Calculated properties

According to SevenNet-l3i5 (machine-learned potential), Hg2PdK2Cl8 [C2/m] has a formation energy of -1.07 eV per atom.

According to r2SCAN, RuNb7 [Im-3m] has a compression modulus of 193 GPa.

At the r2SCAN level, strontium orthogermanate (Sr2GeO4) [Fddd] (+1.6% uniaxial strain along [100]) shows a lattice parameter a of 6.693 Å, a b of 10.44 Å, a lattice constant c of 13.02 Å, a D_calc of 4.555 g cm⁻³, an average nearest-neighbor distance of 1.976 Å and a shortest O–neighbor distance in the first coordination shell of 1.774 Å.

According to PBEsol, Fe4LuBaO7 [I-4] has a formation energy of -1.85 eV per atom.

At the PET-OMat-S+D3(BJ) (machine-learned potential) level, Al5Sb3Te3 [Pmm2] shows a lowest optical phonon frequency at Γ (imaginary shown as negative) of 35.05 1/cm.

When unstrained GeS (Pnma) is measured, the smallest direct gap is 1.59 eV (single crystal, 295 K, photoreflectance). At the rev-vdW-DF2 level, α-germanium monosulfide (+5.4% shear strain between [010] and [001]) shows a calculated direct band gap of 1.093 eV.

According to r2SCAN, Al2NiIr2MnHf2 [P-4m2] has a DOS near EF (about ±0.2 eV) of 0.439 states/eV per atom, a G_Hill of 86.20 GPa, a Hill-averaged Young's modulus of 226.9 GPa, a C11 of 337.5 GPa, a C12 of 117.7 GPa and a C13 of 164.3 GPa.

At the HSE06 level, Ir4MnLu2As3 [P-4m2] (remark: not the ground state) shows a calculated VBM–CBM gap of 0.00 eV.

According to PET-OMat-S (machine-learned potential), Gd2BaSe3 [C2/m] has a formation energy of -1.89 eV per atom.

At the LAK level, Ta2TiSi2 [P4/mbm] shows a DOS near EF (about ±0.2 eV) of 0.238 states/eV per atom.

According to HSE06, ordered Ta0.5Nb0.5VO3 [R3] (spins ferromagnetic) has a maximum local spin moment of 2.394 Bohr magnetons.

According to SevenNet-0 (machine-learned potential), MnMoCo6Ga4 [I4/mmm] has an atomic volume of 12.2 Å^3/atom.